At the PBE+U level, Na4Cu3FeF12 in #38 shows a largest on-site spin moment of 4.390 μ_B.
At the PET-OMAD-S (machine-learned potential) level, Hg3S2Se in #164 shows a softest optical mode frequency at q = 0 (negative if unstable) of -92.16 cm⁻¹.
According to rSCAN, HfZrN2 in #123 (3 GPa) has an atomic volume of 11.6 Å³ per atom.
According to DFT-LDA, InP (indium monophosphide) in #187 has an atomic volume of 20.5 Å³ per atom. When InP (F-43m) is measured, the volume is 25.41 Å³/atom (diffraction).
At the GW (G0W0@PBEsol) level, wurtzite beryllium monoxide in #186 shows a calculated lowest direct band-gap energy E_dir of 10.14 eV. Measurements on it find a band gap of 10.59 eV (ground-state structure, not zinc-blende; at Γ).
According to GGA-PBE, Li2TaNbO6 in #146 has a hole eff. mass (directional harmonic avg.) of 1.911 m₀.
According to PET-OMAD-S (machine-learned potential), MgCo6P4 in #187 (+1% [0001] uniaxial strain) has an energy difference ΔE with respect to the unstrained lattice of 0.742 meV atom⁻¹ and a σ_uniaxial (tensile > 0) of 2.204 GPa.
According to GGA-PBEsol, In2NAs in P3m1 has an atomic volume of 21.2 Å³ per atom.